{"formula": "Th3B2N3", "sg": "Cmmm, orthorhombic", "xc": "r2SCAN", "volume [Å³ per atom]": 14.5}
{"formula": "ThCr2Ge2C", "sg": "P4/mmm", "xc": "r2SCAN", "volume [Å³ per atom]": 15.4}
{"formula": "ecandrewsite (zinc metatitanate)", "xc": "HSEsol", "volume [Å³ per atom]": 10.0}
{"formula": "AuBa", "sg": "Pnma, orthorhombic", "xc": "r²SCAN+rVV10", "volume [Å³ per atom]": 32.6, "measured": "volume 32.83 Å³/atom (diffraction)"}
{"formula": "ZnMg3Se4", "sg": "Pmn21, orthorhombic", "xc": "r2SCAN", "volume [Å³ per atom]": 25.4}
{"formula": "brannerite-type MnV2O6", "sg": "C2/m", "xc": "r²SCAN+rVV10", "volume [Å³ per atom]": 10.9, "measured": "volume 11.39 Å³/atom (diffraction)"}
{"formula": "Ge15VTe8Se8", "sg": "P1", "xc": "r2SCAN", "volume [Å³ per atom]": 25.6}
{"formula": "RuTi8Ga7F48", "sg": "P-1, triclinic", "xc": "r²SCAN+U", "volume [Å³ per atom]": 12.6}
{"formula": "BiSbTe3", "sg": "R3m, rhombohedral", "xc": "optB86b-vdW", "volume [Å³ per atom]": 33.7}
{"formula": "In3Y7N2", "sg": "Cmmm, orthorhombic", "xc": "r2SCAN", "volume [Å³ per atom]": 23.2}
{"formula": "Cu2MgBa2", "sg": "R-3m, rhombohedral", "xc": "r²SCAN+rVV10", "volume [Å³ per atom]": 33.5}
{"formula": "GaCoFe3", "sg": "R-3m, rhombohedral", "xc": "r2SCAN", "volume [Å³ per atom]": 11.8}
{"formula": "V4BaO10", "sg": "P-1, triclinic", "xc": "r²SCAN+U", "volume [Å³ per atom]": 13.5}
{"formula": "Ag2KSbS4", "sg": "I-42m, tetragonal", "xc": "HSE06", "volume [Å³ per atom]": 26.2, "measured": "volume 25.01 Å³/atom (diffraction)"}
{"formula": "Cu3Ti-type SnCu3", "xc": "r²SCAN+rVV10", "volume [Å³ per atom]": 13.8, "measured": "volume 14.05 Å³/atom (diffraction)"}
{"formula": "VTiCrTe4", "sg": "Cm, monoclinic", "xc": "r2SCAN", "volume [Å³ per atom]": 25.4}
{"formula": "AcNi2Ge", "sg": "R-3m", "xc": "r2SCAN", "volume [Å³ per atom]": 19.1}
{"formula": "CsCaP", "sg": "P4/nmm", "xc": "r2SCAN", "volume [Å³ per atom]": 34.8}
{"formula": "Ti3Ag2", "sg": "I4/mmm", "xc": "r2SCAN", "volume [Å³ per atom]": 17.1}
{"formula": "InAuI4", "sg": "I-4, tetragonal", "xc": "r²SCAN+rVV10", "volume [Å³ per atom]": 38.9}
{"formula": "CrGe2O6", "sg": "P42/mnm, tetragonal", "xc": "r²SCAN+U", "volume [Å³ per atom]": 9.4}
{"formula": "AgMoO6As", "sg": "P212121, orthorhombic", "xc": "r2SCAN", "volume [Å³ per atom]": 13.7}
{"formula": "SnZrO3", "sg": "R-3, rhombohedral", "xc": "r²SCAN+rVV10", "volume [Å³ per atom]": 17.2}
{"formula": "Ge3P4", "sg": "P-43m, cubic", "xc": "r2SCAN", "volume [Å³ per atom]": 20.4}